DFT results

KCo4F13 (I-4) was studied in PBE+U, where its max. atomic spin moment ms equals 3.190 μ_B. Within PBE, Ca₃Mn₂Zn₂As₄ (C2/m) is found to have a max. atomic spin moment ms of 3.350 μ_B. V₂Se₅ (Cmmm) was studied in PBE, where its max. atomic spin moment ms equals 0.659 μ_B. NaKNiF₄ (I4mm) (biaxially strained by -1.2% in the (001) plane) was studied in PBEsol, where its max. atomic spin moment ms equals 1.691 μ_B, its strain-induced change in total energy equals 2.071 meV atom⁻¹ and its mean biaxial stress (tension positive) equals -1.619 GPa. Ca6Mn3FeO12 (R32) was studied in PBE+U, where its max. atomic spin moment ms equals 4.530 μ_B. Within r2SCAN, CrFeP₂O₈ (P2₁/m) is found to have a max. atomic spin moment ms of 4.160 μ_B. dysprosium niobate (I4₁/amd) was studied in r2SCAN, where its max. atomic spin moment ms equals 4.854 μ_B. Within PBE, yttrium chromite (Pnma) (sheared by +2.4% between the [100] and [001] axes) (remark: not the ground state) is found to have a max. atomic spin moment ms of 2.929 μ_B. Experimentally, unstrained YCrO3 (Pnma) has an ordered moment of 2.96 μB (for Cr, 4.2 K). Within SCAN, α-MnTe (P63/mmc) (+2.4% biaxial strain in the (0001) plane, other dimensions held) is found to have a max. atomic spin moment ms of 4.188 μ_B. Experimentally, unstrained MnTe (P63/mmc) has an ordered moment of 4.35 μB (single crystal, for Mn, single-crystal neutron diffraction at 90 K). LaFe3O6 (P3m1) was studied in r2SCAN (remark: not the ground state), where its max. atomic spin moment ms equals 4.145 μ_B. Within r2SCAN, CaPbV₂O₆ (Amm2) is found to have a max. atomic spin moment ms of 0.970 μ_B. Cu6MnO8 (Fm-3m) was studied in PBE+U, where its max. atomic spin moment ms equals 4.390 μ_B. Sc2Fe3CrSi4 (Pma2) was studied in PBE, where its max. atomic spin moment ms equals 1.750 μ_B. Ag₄Cr₂O₅ (Fddd) was studied in r2SCAN, where its max. atomic spin moment ms equals 2.760 μ_B. Cr₂ZrO₅ (Cmcm) was studied in r2SCAN, where its max. atomic spin moment ms equals 2.900 μ_B. Within WC, PdNi₂ (I4/mmm) (↑↓↑↓ spin stacking of (100) planes) is found to have a max. atomic spin moment ms of 0.000 μ_B. Cs₄Co₃ZnF₁₂ (C2) was studied in r2SCAN, where its max. atomic spin moment ms equals 2.760 μ_B. Within PBE+U, CaMnO3 (Pnma) is found to have a max. atomic spin moment ms of 3.160 μ_B. When it is measured, the ordered moment is 2.75 μB (orthorhombic perovskite, for Mn). Within PBEsol, CrSBr (Pmmn) (spins ferromagnetic) is found to have a max. atomic spin moment ms of 2.738 μ_B. Experimentally, CrSBr (Pmmn) has an ordered moment of 3.09 μB (for Cr, at 1.8 K, by neutron diffraction, on a powder). An isolated sheet of vanadium diselenide was studied in PBE, where its max. atomic spin moment ms equals 0.959 μ_B. Within r2SCAN, BaLaFeTiO₆ (F-43m) is found to have a max. atomic spin moment ms of 4.092 μ_B. Within PBE, Ca2Mn2N (P4/mmm) (+1% biaxial strain in the (001) plane) (remark: doubtful: differences from other cells or methods may come from unequal k-meshes, smearings or other settings) is found to have a max. atomic spin moment ms of 3.248 μ_B. Within r2SCAN, RbCr₃TaO₉ (Pmn2₁) is found to have a max. atomic spin moment ms of 2.350 μ_B. La₄Fe₃O₁₀ (I4/mmm) was studied in PBEsol (remark: doubtful), where its max. atomic spin moment ms equals 2.644 μ_B. Within r2SCAN, BaCdFe₄O₈ (Imm2) is found to have a max. atomic spin moment ms of 3.840 μ_B. MgMnO₃ ilmenite was studied in PBE+U, where its max. atomic spin moment ms equals 3.130 μ_B. In the lab, it shows an ordered moment of 2.527 μB (for Mn, 3 K, powder neutron diffraction). Within PBE, Sc₄Mn₂Pb₅ (Ibam) is found to have a max. atomic spin moment ms of 3.530 μ_B. Within PBE+U, CaGdPt2B2 (Pmc21) is found to have a max. atomic spin moment ms of 6.950 μ_B. RbNiRhF₆ (Imma) was studied in r2SCAN, where its max. atomic spin moment ms equals 1.740 μ_B. GdCu₉Sn₄ (I4/mcm) was studied in PBE+U, where its max. atomic spin moment ms equals 6.950 μ_B. Tl₃CoMnO₈ (P2₁/m) was studied in PBE+U, where its max. atomic spin moment ms equals 0.040 μ_B. LuFe₄Ga₂ (P4₂/mnm) was studied in PBE, where its max. atomic spin moment ms equals 1.970 μ_B.